Computed values

PBEsol run on γ'-MoC in P6_3/mmc, fixed MoN cell (remark: without LO-TO splitting) finished: maximum zone-center phonon frequency (no LO-TO splitting) = 751 1/cm
PBEsol run on beryllium mercury zinc selenide (BeHg2Zn2Se5) in I-4m2, ε_[100] = -2.4%, uniaxial (remark: without LO-TO splitting) finished: maximum zone-center phonon frequency (no LO-TO splitting) = 479 1/cm
r2SCAN run on L12 TiAl3 in Pm-3m, +1% uniaxial strain along [110] (remark: without LO-TO splitting) finished: maximum zone-center phonon frequency (no LO-TO splitting) = 358 1/cm
HSE06 run on TiRhAu intermetallic in C2/c (remark: without LO-TO splitting) finished: maximum zone-center phonon frequency (no LO-TO splitting) = 247 1/cm
PBEsol run on Y2ScRh3Ni3In3 in Imm2, biaxially strained by +1% in the (010) plane, cell otherwise fixed (remark: without LO-TO splitting) finished: maximum zone-center phonon frequency (no LO-TO splitting) = 226 1/cm
PET-OMat-S (machine-learned potential) run on wurtzite InSb, ε_[0001] = -0.75%, uniaxial (remark: without LO-TO splitting) finished: maximum zone-center phonon frequency (no LO-TO splitting) = 164 1/cm; vs lab value: unstrained InSb (zincblende, F-43m): highest zone-centre phonon = 179.6 cm⁻¹ (300 K, polarized micro-Raman)
PBEsol run on Y3Ru2Au in P4/mmm, +1.5% uniaxial strain along [100] (remark: without LO-TO splitting) finished: maximum zone-center phonon frequency (no LO-TO splitting) = 215 1/cm
HISS run on Nb2Ti3Ir intermetallic in R-3m (remark: without LO-TO splitting) finished: maximum zone-center phonon frequency (no LO-TO splitting) = 453 1/cm
LDA run on AsSeCl in P3m1, +1.5% (0001) biaxial strain (remark: without LO-TO splitting) finished: maximum zone-center phonon frequency (no LO-TO splitting) = 271 1/cm
PBEsol run on Mg2Pd3Zn intermetallic in P4/mmm (remark: without LO-TO splitting) finished: maximum zone-center phonon frequency (no LO-TO splitting) = 294 1/cm
PBEsol run on hafnium platinum zirconium nitride (HfPt3Zr4N2) in Fmmm (remark: without LO-TO splitting) finished: maximum zone-center phonon frequency (no LO-TO splitting) = 743 1/cm
rVV10 run on SnPtS2Se2 in P-3m1 (remark: without LO-TO splitting) finished: maximum zone-center phonon frequency (no LO-TO splitting) = 302 1/cm